alpha-lead difluoride, (001) biaxial strain, ε = +3.6%
functional: PBE0@PBE
calculated min. direct gap: 6.565 eV
expt.: unstrained PbF2 (Fm-3m): band gap 5.84 eV (298 K, reflectance)

ZrTa$_{4}$C$_{5}$ (R$\bar{3}$m, #166)
functional: DFT (PBEsol)
DOS within ~0.2 eV of E$_{F}$: 0.279 states/eV per atom

monoclinic Hf3TeSSe4 (Cm, #8)
functional: PET-OMat-S (machine-learned potential)
remark: doubtful: it relaxed to a cell whose proportions differ from the given one's by over 8%
E$_{f}$: -1.30 eV per atom

InSbSTe2 (R3m), on the lattice of BiSbSTe2
functional: PBE+D3(BJ)
lowest Γ-point phonon frequency excluding acoustic modes (imaginary reported as negative): 29.27 cm⁻¹